DFT results

## fluorite-type CoSi2 in Fm-3m, at 8 GPa
PBEsol results
volume per atom: 12 Å³/atom
measured: CoSi2 (Fm-3m) at ambient pressure: volume 12.87 Å³/atom (diffraction)

## cubic boron monoarsenide in F-43m, No. 216, +1.5% (001) biaxial strain
SCAN results
volume per atom: 14 Å³/atom
measured: unstrained BAs (F-43m): volume 13.63 Å³/atom (diffraction)

## Ru2GeSi in Fm-3m, No. 225
LDA results
volume per atom: 13 Å³/atom

## rock-salt calcium monoselenide
PBEsol+D3 results
volume per atom: 25 Å³/atom

## SrSn2Sb2 in P-3m1, No. 164
PBEsol results
volume per atom: 32 Å³/atom

## NaTaN2 in R-3m
MACE-MPA-0 (machine-learned potential) results
volume per atom: 12 Å³/atom

## rhombohedral sodium azide, initially R-3m
PBEsol results
volume per atom: 15 Å³/atom

## rock-salt TiC in Fm-3m, at 6 GPa
PET-OMAD-S (machine-learned potential) results
volume per atom: 10 Å³/atom
measured: TiC (Fm-3m) at ambient pressure: volume 10.13 Å³/atom (diffraction)

## ruthenia in P42/mnm, No. 136, P = 6 GPa
r2SCAN results
volume per atom: 10 Å³/atom
measured: RuO2 (P42/mnm) at ambient pressure: volume 10.46 Å³/atom (diffraction)

## AlB2-type scandium diboride
LDA results
volume per atom: 10 Å³/atom
measured: volume 10.08 Å³/atom (diffraction)

## cubic tantalum(IV) carbide, P = 6 GPa
PBE results
volume per atom: 11 Å³/atom
measured: TaC (Fm-3m) at ambient pressure: volume 11.04 Å³/atom (diffraction)

## CaAlSiH in P3m1, No. 156, -1% (0001) biaxial strain
PBEsol results
volume per atom: 17 Å³/atom

## In4PN3 in P-43m, No. 215
PBE results
volume per atom: 18 Å³/atom

## iridium
PBE results
volume per atom: 15 Å³/atom
measured: volume 14.15 Å³/atom (diffraction)

## TaRu2Al in P4/mmm, No. 123
r2SCAN results
volume per atom: 15 Å³/atom

## BAlN2 in R3m, No. 160
MACE-MPA-0 (machine-learned potential) results
volume per atom: 8 Å³/atom